compound & symmetry & method & atomic volume [Å³/atom] & experimental value \\
\hline
Na2PdH4 & P4/mmm & hybrid DFT (HSE06) & 13 & - \\
CrN & I4/mcm & DFT (r2SCAN) & 12 & CrN (Fm-3m): volume 8.92 Å³/atom (diffraction) \\
Ba$_{3}$FeRu$_{2}$O$_{9}$ & P6$_{3}$/mmc & DFT (r2SCAN) & 13 & - \\
Na$_{2}$Co$_{3}$Al$_{2}$O$_{9}$ & C2/m & r²SCAN+U & 11 & - \\
Ba$_{2}$NiTcO$_{6}$ & P6$_{3}$mc & r²SCAN+U & 14 & - \\
FeCrO4(OH) & P-1 & r²SCAN+U & 12 & - \\
FeBr2F & C2/c & r²SCAN+U+rVV10 & 23 & - \\
Rb3LaF6 & P-3m1 & DFT (r2SCAN) & 21 & - \\
GdPd$_{6}$Tl & Fm-3m & DFT (r2SCAN) & 17 & - \\
AgNiCl$_{3}$ & R-3c & r²SCAN+rVV10 & 19 & - \\
Cs4KAu5 & P3m1 & DFT-PBE & 52 & - \\
ThIr$_{2}$BeSi & P4/nmm & DFT (r2SCAN) & 16 & - \\
BaBe$_{2}$As$_{2}$ & P-3m1 & DFT (r2SCAN) & 21 & - \\
K$_{2}$RuNbO$_{6}$ & Fm-3m & DFT (r2SCAN) & 12 & - \\
KMo2F7 & P2/m & DFT-PBE & 19 & - \\
AlSiSe$_{3}$ & P-31m & r²SCAN+rVV10 & 23 & - \\